DFT results

HgCdAs2P2 (space group #5), 1 + 1 superlattice by GGA-PBEsol -> atomic volume 23.3 Å3/atom
Ca2La2Zn2Al (space group R-3m), 2 + 2 superlattice by PET-OMat-S (machine-learned potential) -> atomic volume 28.8 Å3/atom
ordered Zr0.5Ti0.5Ge2 (space group #13), 2 + 2 superlattice by PET-OMAD-S (machine-learned potential) -> atomic volume 16.6 Å3/atom
LaBrClI (space group #6), 1 + 1 superlattice by MACE-MPA-0 (machine-learned potential) -> atomic volume 33.1 Å3/atom
CuLiSrO2 (space group #74), 1 + 1 superlattice by GGA-PBEsol -> atomic volume 13.9 Å3/atom
GaAlTeSSe (space group #9), 1 + 1 superlattice by r²SCAN -> atomic volume 28.8 Å3/atom
HgBeSiGeAs4 (space group #82), 3 + 3 superlattice by GGA-PBEsol -> atomic volume 21.7 Å3/atom
SnInSrH (space group #156) by HSE -> atomic volume 24.8 Å3/atom
CdCsBr3 (space group #194) by LDA+U -> atomic volume 31.1 Å3/atom [lab value: CdCsBr3 (P63mc): volume 34.87 Å³/atom (293 K, diffraction)]
Y4GePTe2 (space group #65) by r²SCAN -> atomic volume 26.8 Å3/atom
hexagonal Ce2O3 by MACE-MPA-0 (machine-learned potential) -> atomic volume 15.2 Å3/atom [lab value: Ce2O3 (P321): volume 15.80 Å³/atom (diffraction)]
MnCu4ZnIn2 (space group P4/mmm) by GGA-PBEsol -> atomic volume 14.2 Å3/atom
IrRuGaTi (space group #216), 1 + 1 superlattice by SevenNet-l3i5 (machine-learned potential) -> atomic volume 14.4 Å3/atom
Cs2Cd2PBi (space group #99) by PET-OMat-S (machine-learned potential) -> atomic volume 35.9 Å3/atom
YCaSe2 (space group #123) by r²SCAN -> atomic volume 24.7 Å3/atom
SnZrO4 (space group #65), 1 + 1 superlattice by MACE-MPA-0 (machine-learned potential) -> atomic volume 13.0 Å3/atom
ordered In2Te0.5S0.5 (space group #38) by HSE -> atomic volume 28.6 Å3/atom
NbAsP (space group #10), 1 + 1 superlattice by r²SCAN -> atomic volume 17.1 Å3/atom
ordered Cd0.5Hg0.5S (space group #160) by Stillinger-Weber (force field) -> atomic volume 25.0 Å3/atom
Ga2In2P2AsSb (space group #5), 1 + 1 superlattice by rSCAN -> atomic volume 25.6 Å3/atom
HfSeTe (space group #164) by r2SCAN+D3(BJ) -> atomic volume 27.9 Å3/atom
Au4Pd (space group #71) by GGA-PBEsol -> atomic volume 16.5 Å3/atom
PtGeTe (space group P213) by HSE -> atomic volume 20.4 Å3/atom
NaKTe (space group #129) by HSE -> atomic volume 35.1 Å3/atom [lab value: NaKTe (Pnma): volume 33.78 Å³/atom (diffraction)]